First-principles data

Compound & Symmetry & Case & Method & Remark & Result & expt. \\
\hline
Cr-Fe-Pd compound CrFe$_4$Pd & F$\bar{4}$3m & - & r2SCAN & - & D(E) averaged from about 0.2 eV below to about 0.2 eV above E$_F$ 0.679 states/eV per atom; spin polarization near the Fermi level -33.35 %; maximum atom-resolved spin moment 3.461 μ_B & - \\
Sc-Zr-V-Bi compound ScZrV$_2$Bi$_2$ & I4mm & in the unit cell of ScZrV$_2$Sb$_2$ & PET-OMAD-S (machine-learned potential) & without LO-TO splitting & highest Γ-point phonon frequency 298 1/cm & - \\
Zr$_3$PtS$_3$Se$_5$ & P3m1 & - & vdW-DF2 & - & atomic volume 26.1 Å^3/atom & - \\
scandium molybdenum carbide ScMoC$_2$ & P6$_3$/mmc & - & PBEsol+DMFT & - & highest long-lived on-site d-electron moment in the paramagnetic (PM) phase 0.118 μ_B; highest instantaneous on-site magnetic moment of the d electrons 1.713 μ_B; quasiparticle mass enhancement 1.063 & - \\
BaTiN2 & No. 129 & - & r2SCAN & - & heat of formation -1.57 eV atom⁻¹ & - \\
Cd3SbCl3 & Pm & - & TASK & - & conduction-band effective mass 0.30 m_0 & - \\
vanadium pentoxide (V$_2$O$_5$) & Cc & - & HSE03 & - & atomic volume 17.7 Å^3/atom & V2O5 (Pmmn): volume = 12.80 Å³/atom (292 K, diffraction) \\
ThCr2Si2-type BaRu$_2$As$_2$ & - & - & PBEsol & - & c-axis resistivity scaling figure of merit (ρ$_{0λ}$) 31.09 10⁻¹⁶ Ω m² & - \\
stannous chloride (SnCl$_2$) & C2/m & under biaxial strain of +2.4% in the (100) plane, other dimensions fixed & LDA & - & E(ε) − E(0) 6.830 meV/atom; half-trace of the in-plane stress tensor (compression negative) 1.700 GPa & - \\
Pd-Sn compound Pd$_3$Sn & Pmmn & - & HSE06 & without LO-TO splitting & highest Γ-point phonon frequency 203 1/cm & - \\
CdGaAsTe & R3m & - & HSE06 & - & atomic volume 28.5 Å^3/atom & - \\
tetragonal calcium tungstate & - & +1.5% strain applied along the [001] axis & HSE06 & - & calculated electronic band gap 5.84 eV & - \\
UNI & P4/nmm & - & vdW-DF2 & without LO-TO splitting & highest Γ-point phonon frequency 525 1/cm & - \\
ordered Hf$_{0.5}$Ti$_{0.5}$O$_2$ & Pmc2$_1$ & - & LDA & - & calculated electronic band gap 2.68 eV & Hf0.5Ti0.5O2 (orthorhombic, Pbcn): optical gap = 3.42 eV (film, annealed, indirect allowed transition, XPS Hf:Ti 0.38:0.62, optical absorption) \\
ZnN2 & C2/m & - & r2SCAN & - & atomic volume 14.0 Å^3/atom & - \\
monoclinic dicopper tin trisulfide & - & under 3 GPa & HSE06 & - & atomic volume 19.5 Å^3/atom & Cu2SnS3 (Cc) at ambient pressure: volume = 20.06 Å³/atom (293 K, diffraction) \\